DFT results

| crystal | space group | case | method | remark | result | experiment |
|---|---|---|---|---|---|---|
| Al2GeSe | I-42d | - | r²SCAN | - | band gap's slope at 300 K -0.49 meV/K; band gap's zero point shift -86 meV; band gap's shift at 300 K -186 meV; band gap's change from 0 to 300 K -100 meV; mean electronic permittivity 9.20 | - |
| hexagonal WSi2 | P6222 | - | r2SCAN+SOC | The undoped crystal's own electrons and holes change the coefficient by 10 μV/K or more up to 10¹⁹ per cm³ at 300 K, up to 10²⁰ at 600 K and up to 10²⁰ at 900 K, and the second set's often at heavier doping and lower temperature too. Those values, of which some even have their sign reversed, hang on the gap, and on giving electrons and holes the same relaxation time. HSE06 gives these bands a gap of 0.41 eV | undoped Seebeck coefficient (a, 300 K) -32 μV/K; undoped Seebeck coefficient (a, 600 K) -36 μV/K; undoped Seebeck coefficient (a, 900 K) -37 μV/K; undoped Seebeck coefficient (c, 300 K) 5 μV/K; undoped Seebeck coefficient (c, 600 K) 31 μV/K; undoped Seebeck coefficient (c, 900 K) 73 μV/K | - |
| δ-Y₂Si₂O₇ | Pnma, No. 62 | temp. 300 K | r²SCAN | - | lattice thermal conductivity 5.8 W/(m K); isotopically pure lattice thermal conductivity 5.9 W/(m K); lattice thermal conductivity in 100 nm grains 3.8 W/(m K); lattice thermal diffusivity 2.6 mm²/s; isochoric heat capacity 2.23 MJ/(m³ K); heat capacity weighted anharmonic linewidth percent of frequency 1.5 | Y2Si2O7 (C2/m): thermal conductivity 5.4 W/(m K) (295 K) |
| BaRuIrO₆ (barium ruthenium iridium oxide) | P312, No. 149 | temp. 300 K | r²SCAN | - | lattice thermal conductivity 5.3 W/(m K); isotopically pure lattice thermal conductivity 5.3 W/(m K); lattice thermal conductivity in 100 nm grains 4.2 W/(m K); lattice thermal diffusivity 2.5 mm²/s; isochoric heat capacity 2.12 MJ/(m³ K); heat capacity weighted anharmonic linewidth percent of frequency 1.4 | - |
| CsY(SeO₃)₂ | Pa-3, No. 205 | - | r²SCAN | without LO-TO splitting | top optical phonon 869 cm-1 | - |
| MgIn₆WO₁₂ (magnesium indium tungsten oxide) | P-1, No. 2 | - | r2SCAN+U | - | rms displacement at 298 K (W, a) 0.061 Å; rms displacement at 298 K (W, b) 0.059 Å; rms displacement at 298 K (W, c) 0.056 Å; rms displacement at 298 K (O, a) 0.078 Å; rms displacement at 298 K (O, b) 0.077 Å; rms displacement at 298 K (O, c) 0.077 Å | - |
| Hf₃GeN₂ | P6₃/mmc, No. 194 | - | r²SCAN | - | mean on site force constant (Hf) 228 N/m; mean on site force constant (Ge) 110 N/m; mean on site force constant (N) 209 N/m | - |
| NaSmSe₂ (sodium samarium selenide) | R-3m, No. 166 | temp. 300 K | r2SCAN+rVV10 | - | median speed (heat carriers along the best direction) 1.5 km/s; median lifetime (heat carriers along the best direction) 11 ps | - |
| Te₂SO₄F₆ | P2₁2₁2₁, No. 19 | - | r²SCAN | - | largest longitudinal e 0.16 C/m²; largest longitudinal d 10.5 pC/N; largest shear d 21.4 pC/N; size of hydrostatic d 0.0 pC/N; largest longitudinal g 141 mV m/N; largest thickness coupling k2 1.6 % | - |
| BaLaCuTe₂S | Cmcm, No. 63 | - | r2SCAN+rVV10 | has imaginary modes; without LO-TO splitting | top optical phonon 286 cm-1 | - |
| Cu2SnSe2S | Cmc21 | electrons | HSE06+SOC | - | Seebeck coefficient at 600 K (doping 1e+18 per cm³) -281 μV/K; Seebeck coefficient at 600 K (doping 1e+19 per cm³) -129 μV/K; Seebeck coefficient at 600 K (doping 1e+20 per cm³) -80 μV/K | - |
| CsLa₂CuSe₄ (cesium lanthanum copper selenide) | Cmcm, No. 63 | - | r2SCAN+rVV10 | - | rms displacement along one axis at 298 K (Cs) 0.125 Å; rms displacement along one axis at 298 K (La) 0.093 Å; rms displacement along one axis at 298 K (Cu) 0.129 Å; rms displacement along one axis at 298 K (Se) 0.104 Å | - |
| BN | Fmm2, No. 42 | N(1s) photoemission peak, reference: TiN, in space group 225 | r²SCAN | - | binding energy from the valence band top 396.57 eV; binding energy shift -0.60 eV; initial state part of the shift -2.82 eV; screening part of the shift 2.22 eV | - |
| ordered Sr₀.₅Ca₀.₅S₃ | C2, No. 5 | electrons as charge carriers | HSE06+SOC | - | highest power factor over relaxation time (with a coefficient of at least 100 microvolt per K, 300 K) 7.2 ×10¹⁰ W/(m K² s) | - |
| Sr(OH)₂·H₂O | Pmc2₁, No. 26 | holes | r2SCAN+SOC | - | Seebeck coefficient at 600 K (doping 1e+18 per cm³) 777 μV/K; Seebeck coefficient at 600 K (doping 1e+19 per cm³) 579 μV/K; Seebeck coefficient at 600 K (doping 1e+20 per cm³) 382 μV/K; Seebeck coefficient at 600 K (doping 1e+21 per cm³) 193 μV/K | - |
| La2Zr2O7 | Fd-3m | - | r²SCAN | - | mean linear thermal expansion (1000 K) 11.1 ppm/K; mean linear thermal expansion (1300 K) 11.2 ppm/K | - |